## Na2O (Pnma)
HSEsol results
theoretical minimum direct band gap: 3.141 eV

## WTe2, sheet
HSE06@PBE results
theoretical minimum direct band gap: 1.412 eV

## BiGaO3 (Pm-3m)
HSE06@PBE results
theoretical minimum direct band gap: 3.034 eV

## orthorhombic MgGeN2 (Pna21), -2.25% biaxial strain in the (001) plane, other dimensions held
HSE06@PBE results
theoretical minimum direct band gap: 4.258 eV
measured: MgGeN2 (Pna21): band gap 4.28 eV (film, optical transmittance)

## CdZnS2 (P3m1)
hybrid DFT (HSE06) results
theoretical minimum direct band gap: 2.421 eV

## LaYO3 (R-3c)
hybrid DFT (HSE06) results
theoretical minimum direct band gap: 5.787 eV

## TeMoO6 (P4mm)
hybrid DFT (HSE06) results
theoretical minimum direct band gap: 2.482 eV

## MgZnO2 (P3m1)
RPBE results
theoretical minimum direct band gap: 1.899 eV
measured: MgZnO2 (alloy, P63mc): band gap 4.5 eV (film)

## InGa2AlO6 (R3), +1.12% shear strain between [0001] and [11-20]
HSE06@PBE results
theoretical minimum direct band gap: 4.561 eV

## SrAl2PbO6 (R32)
DFT (r2SCAN) results
remark: doubtful: the gap is so narrow that the bands may be crossed or inverted
theoretical minimum direct band gap: 0.112 eV

## Pb2HfTiO6 (Pmm2), +1.6% biaxial strain in the (001) plane
DFT-PBE results
theoretical minimum direct band gap: 2.377 eV

## Cs2SeBr6 (Fm-3m), -0.5% biaxial strain in the (001) plane
WC results
theoretical minimum direct band gap: 2.024 eV

## CdCl2 (R-3m), +0.75% biaxial strain in the (0001) plane
hybrid DFT (HSE06) results
theoretical minimum direct band gap: 4.724 eV
measured: unstrained CdCl2 (R-3m): band gap 6.4 eV (single crystal, near-normal-incidence reflectance)

## GeSi7C8 (P3m1), +1% uniaxial strain along [0001]
DFT-PBE results
theoretical minimum direct band gap: 3.382 eV

## Na2HCl (R-3m), +1% biaxial strain in the (10-10) plane
HSE06@PBE results
theoretical minimum direct band gap: 5.076 eV

## TiO2 (P42/mnm), on the lattice of SnO2
GW (G0W0 from LDA) results
theoretical minimum direct band gap: 2.618 eV
measured: unstrained TiO2 (rutile, P42/mnm): smallest direct gap 3.2 eV